* orthorhombic K2CuC2O6 in Fdd2, orthorhombic, at 6 GPa: r2SCAN meta-GGA length of lattice vector a 10.84 angstrom, unit-cell edge length b 17.84 angstrom, lattice parameter c 5.531 angstrom, ρ_calc 3.250 g/cm3, nearest-neighbor distance averaged over all atoms 1.570 angstrom, shortest O–X distance (X in the first shell) 1.250 angstrom [experiment: K2CuC2O6 (Fdd2) at ambient pressure: density = 2.79 g/cm³ (single crystal); K2CuC2O6 (Fdd2): a = 11.425, b = 17.658, c = 6.154 Å (diffraction, on the paper's own axes)]